Crystal	Symmetry	System	Functional	Remark	Result	experimental value
TiPd2Zn	I4/mmm	-	r2SCAN meta-GGA	-	bulk modulus B 173 GPa	-
KScPo₂	P6₃/mmc, no. 194	-	DFT (PBEsol)	-	C13 17.38 GPa; C33 48.66 GPa; C44 17.13 GPa; νH 0.259; aggregate compressional wave velocity VP 2.873 km/s; polycrystalline transverse sound velocity 1.638 km/s	-
V2SiO5	I41/amd	-4.5% uniaxial strain along [001]	HSE06 hybrid DFT	-	theoretical VBM–CBM gap 2.24 eV	-
ordered Sn₀.₂₅Si₀.₂₅Ge₀.₅	Pmm2, no. 25	ε_[100] = -0.8%, uniaxial	HSE06 hybrid DFT	doubtful: so small a gap may close between the k-points	theoretical VBM–CBM gap 0.08 eV	-
SiSSe	Ima2, no. 46	-	rVV10	doubtful: it relaxed to a cell whose proportions differ from the given one's by over 8%	lowest zone-center optical phonon frequency (negative if imaginary) 66.03 cm⁻¹	-
barium aluminum gallium oxide Ba₂Al₃GaO₈	P1, no. 1	-	HSE06 hybrid DFT	-	theoretical VBM–CBM gap 5.64 eV	-
SrCaCd2Sn2	P3m1	-	PET-OMAD-S (machine-learned potential)	-	bulk modulus B 44 GPa	-
Sr4OSe3	Pmmm	-	r²SCANh+SOC	-	theoretical Eg (direct) 2.817 eV	-
Ti₃S₂Te₄	P3m1, no. 156	4 GPa	r²SCAN+rVV10	-	ΔV/V0 -9.109 %	-
TiHfO4	I41/a	on the lattice of TiGeO4	HSE06 hybrid DFT	-	nearest-neighbor distance averaged over all atoms 1.836 angstrom; Hf-site bond length averaged over the 4 nearest neighbours 2.047 angstrom	-
rubidium lithium iridium oxide Rb₂LiIrO₆	Fm3̄m, no. 225	-	evGW0@PBEsol	-	E_onset (α = 10 μm⁻¹) 2.330 eV; reflectance R at λ = 589 nm 33.41 %; refractive index n (λ = 589 nm) 3.715; k (589 nm) 0.288; refractive index n (λ = 193 nm) 1.689; k (193 nm) 0.003	-
Mg₂Ge₂AsP₃	C2, no. 5	-	r2SCAN meta-GGA	-	ΔEf -0.39 eV per atom	-
SnGe₄SSe₄	R3m, no. 160	ε_[0001] = -2%, uniaxial	r2SCAN meta-GGA	-	mean atomic volume 23.9 Å³ per atom	-
Ge₇S₂SeTe₄	R3m, no. 160	-	r2SCAN meta-GGA	-	mean atomic volume 25.3 Å³ per atom	-
lead tin telluride Pb₇SnTe₈	P4/mmm, no. 123	-	r2SCAN meta-GGA	-	conduction-band effective mass 0.14 m₀	-
intermetallic VNi₂Al₃	P4/mmm, no. 123	-	r2SCAN meta-GGA	-	unit cell dimension a 2.781 angstrom; cell parameter along the c axis 9.712 angstrom; ρ_calc 5.509 g cm⁻³; nearest-neighbor distance averaged over all atoms 2.507 angstrom	-
potassium lanthanum sulfide	R3̄m, no. 166	-	SOGGA	-	mean atomic volume 27.9 Å³ per atom	volume 28.79 Å³/atom (300 K, diffraction)
Cd₂Zn₄S₃Te₃	P3m1, no. 156	-	r2SCAN meta-GGA	-	mean atomic volume 25.9 Å³ per atom	-
intermetallic Pt₂AgCu	P4mm, no. 99	-	DFT (PBEsol)	-	elastic-constant Debye temperature TD 283.0 K	-
HgZn₄Se₄Te	Imm2, no. 44	-	HSE06 hybrid DFT	-	maximum first-shell Zn–neighbour separation r_max 2.624 angstrom	-
cesium lithium sulfide CsLiS	R3̄m, no. 166	-	PET-OMAD-S (machine-learned potential)	-	C44 25.54 GPa; νH 0.160; aggregate compressional wave velocity VP 3.423 km/s; polycrystalline transverse sound velocity 2.179 km/s; elastic-constant Debye temperature TD 226.5 K	-
zircon-type LuPO4	I41/amd	+1.5% uniaxial strain along [001]	PET-OMat-S (machine-learned potential)	-	direction-averaged lattice contribution to the thermal conductivity at 300 K 9.959 W/m·K; phonon thermal conductivity perpendicular to the c-axis at 300 K 8.897 W/m·K; c-axis lattice thermal conductivity at 300 K 12.08 W/m·K; direction-averaged lattice contribution to the thermal conductivity at 300 K with every element isotopically pure 9.975 W/m·K	unstrained LuPO4 (I41/amd): thermal conductivity 11.97 W/(m K) (polycrystal, 98% dense, 293 K, from thermal diffusivity and specific heat)
intermetallic Nb₂Ru	I4/mmm, no. 139	-	BLYP	-	N(E) within ~0.2 eV of EF 1.042 states/eV per atom; ⟨vF⟩ 3.758 10⁵ m/s; Drude plasma energy ħω_p averaged over directions 5.312 eV; Drude ħω_p (ab-plane component) 5.560 eV; unscreened plasma frequency along c 4.776 eV; directionally averaged resistivity–mean free path product 8.858 10⁻¹⁶ Ω m²	-
Al₂In₂PAsSb₂	Cm, no. 8	uniaxial ε_[100] = -1.5%, ε⊥ = 0	r²SCAN+SOC	doubtful: the gap is so narrow that the bands may be crossed or inverted	theoretical Eg (direct) 0.085 eV	-
Nb6VZn	I4/mmm	-	HSE06 hybrid DFT	-	theoretical VBM–CBM gap 0.00 eV	-
ordered AgGe₀.₅Sn₀.₅	P4/mmm, no. 123	-	SCAN+rVV10	-	ΔEf 0.17 eV per atom	-
TaN₂F₄	P1̄, no. 2	-	vdW-DF2	-	theoretical VBM–CBM gap 0.00 eV	-
alpha-SnS	Pnma	-	LAK	-	mean atomic volume 28.8 Å³ per atom	volume 24.31 Å³/atom (diffraction)
ordered AgCl₀.₇₅Br₀.₂₅	I4̄2m, no. 121	uniaxial ε_[001] = +1.5%, ε⊥ = 0	HSE06 hybrid DFT	-	theoretical Eg (direct) 2.651 eV	-
Cd4N2BrI	R-3m	-	DFT-LDA	-	ΔEf -0.04 eV per atom	-
intermetallic CoPd₅	P6̄2m, no. 189	-	HSE03	-	theoretical VBM–CBM gap 0.00 eV	-
indium antimonate	I4̄, no. 82	-	r2SCAN meta-GGA	doubtful: it relaxed to a cell whose proportions differ from the given one's by over 8%	ΔEf -1.35 eV per atom	-